{"formula": "NbZrSi₂O₈", "sg": "I4̄m2", "xc": "MACE-MPA-0 (machine-learned potential)", "remark": "without LO-TO splitting", "top zone-centre optical mode [cm-1]": 960}
{"formula": "beta-cristobalite silica", "sg": "Fd3̄m", "case": "ε_[111] = -2.4%, uniaxial", "xc": "PBEsol", "calculated electronic band gap [eV]": 5.4, "experiment": "unstrained SiO2 (quartz, P3121): band gap 9.3 eV (single crystal, 298 K, indirect)"}
{"formula": "CaMgFeH6", "sg": "F-43m", "case": "-0.75% biaxial strain in the (110) plane", "xc": "SevenNet-0 (machine-learned potential)", "wavenumber of the lowest-lying optical phonon at the Brillouin zone centre (negative if imaginary) [cm-1]": -309.4}
{"formula": "InPO₄ (indium phosphate)", "sg": "Pnma", "xc": "PET-OMAD-S (machine-learned potential)", "volume [Å³ per atom]": 12, "experiment": "InPO4 (Cmcm): volume 11.75 Å³/atom (diffraction)"}
{"formula": "Li2AuGa", "sg": "F-43m", "xc": "SCAN", "volume [Å³ per atom]": 14, "experiment": "volume 14.81 Å³/atom (diffraction)"}
{"formula": "TiSiP₂I₂", "sg": "Pm", "case": "under 0.5 GPa", "xc": "r2SCAN", "electronic DOS in a window of about ±0.2 eV centered on the Fermi energy [states/eV per atom]": 0.246}
{"formula": "SnPt₂ReS₈", "sg": "Cm", "xc": "rVV10", "E_f [eV/atom]": -0.4}
{"formula": "In₃GaSe₄", "sg": "P3m1", "case": "ε_[0001] = -0.5%, uniaxial", "xc": "PBE+D3(BJ)", "remark": "doubtful: the gap is so narrow that the bands may be inverted", "CBM effective mass [mₑ]": 0.07}